Simulation summary

Crystal & Symmetry & Case & Theory & Remark & Result & experiment \\
\hline
GaAlP$_2$ & R3m & on the lattice of GaAlAs2 & PET-OMAD-S+D3(BJ) (machine-learned potential) & - & lowest Γ-point phonon frequency excluding acoustic modes (imaginary reported as negative) 96.41 1/cm & - \\
IrCuAl$_2$ & P4/mmm & - & PBE & - & bulk modulus 165 GPa & - \\
NiO & Fm$\bar{3}$m & -0.8% biaxial strain in the (110) plane & r2SCAN & not the ground state & computed E$_g$ 0.73 eV & unstrained NiO (rock salt, Fm-3m): band gap 3.7 eV \\
ZrTi$_3$Si$_8$ & Amm2 & -1.5% uniaxial strain along [100] & r2SCAN & - & V/N 14.7 A^3/atom & - \\
ScAu2FeO4 & C2/m & +0.5% biaxial strain in the (001) plane & PBE & - & V/N 13.6 A^3/atom & - \\
Cs$_2$Ni$_2$Cl$_3$I$_3$ & Cm & -1% uniaxial strain along [001] & CHGNet 0.3.0+D3(BJ) (machine-learned potential) & - & V/N 31.4 A^3/atom & - \\
A15 V$_3$Ga & Pm$\bar{3}$n & - & PBEsol & - & average DOS within approximately ±0.2 eV of the Fermi level 1.854 states/eV per atom & - \\
KSnI$_2$Br & Amm2 & at 3 GPa & r2SCAN & - & computed E$_g$ 0.00 eV & - \\
Ta$_2$CN & P$\bar{6}$m2 & +2.4% uniaxial strain along [0001], other dimensions held & PBE & - & average DOS within approximately ±0.2 eV of the Fermi level 0.551 states/eV per atom; Fermi-surface average of v$_F$ 3.717 10⁵ m/s; strain energy per atom 15.13 meV atom⁻¹; σ$_{uniaxial}$ (tensile > 0) 17.66 GPa & - \\
Mg$_5$ZnS$_6$ & C2/m & +2% uniaxial strain along [100], other dimensions held & WC & - & computed direct band gap 2.055 eV & - \\
CuGe$_2$ & I4/mcm & started as I4/mcm & PBEsol & - & density 7.360 g/cm³; mean NN distance 2.602 angstrom; a 6.070 angstrom; c 5.114 angstrom; minimum distance from Cu to any other atom 2.557 angstrom & - \\
HfZrSiTa & Pm & - & r2SCAN & - & V/N 19.2 A^3/atom & - \\
CdCl$_2$ & R$\bar{3}$m & +2% biaxial strain in the (0001) plane & LDA & - & computed E$_g$ 2.96 eV & unstrained CdCl2 (R-3m): band gap 6.4 eV (single crystal, near-normal-incidence reflectance) \\
LuSBr & Pmmn & - & PBE & doubtful: it includes the strain energy of another functional's geometry & ΔE$_f$ -2.09 eV/atom & - \\
Mg$_3$Na$_2$P$_2$S & P4/mmm & -2.4% biaxial strain in the (001) plane, other dimensions held & PBEsol & without LO-TO splitting & highest optical phonon frequency at Γ 399 1/cm & - \\
Pb$_3$Ge$_7$ & R3m & - & PET-OMAD-S (machine-learned potential) & - & ΔE$_f$ 0.21 eV/atom & - \\
Cd$_4$Te$_3$Se & P$\bar{4}$3m & - & revPBE+D3(BJ) & - & V/N 32.8 A^3/atom & - \\
InAl$_2$BAs$_4$ & P3m1 & - & LDA & - & ΔE$_f$ -0.08 eV/atom & - \\
Sc$_4$InBN$_6$ & P3m1 & - & PBEsol & - & direction-averaged hole mass m$_h$ (harmonic mean) 0.628 mₑ & - \\
CrZrCN & R3m & -1% biaxial strain in the (0001) plane & PBE & not the ground state & computed E$_g$ 0.00 eV & - \\
PbTe & Cmcm & - & WC & - & total energy with respect to the NaCl-type structure 43.28 meV atom⁻¹ & - \\
MgSnN$_2$ & R3m & - & PBE & - & ΔE$_f$ -0.21 eV/atom & - \\
YNi$_4$C & P6/mmm & - & PBE & - & a 5.003 angstrom; c 6.753 angstrom & - \\
SrPd$_2$As$_2$ & P4/nmm & - & PBE & - & density 7.304 g/cm³; mean NN distance 2.719 angstrom; a 4.486 angstrom; c 10.17 angstrom; mean first-shell distance at the Pd site 2.577 angstrom & - \\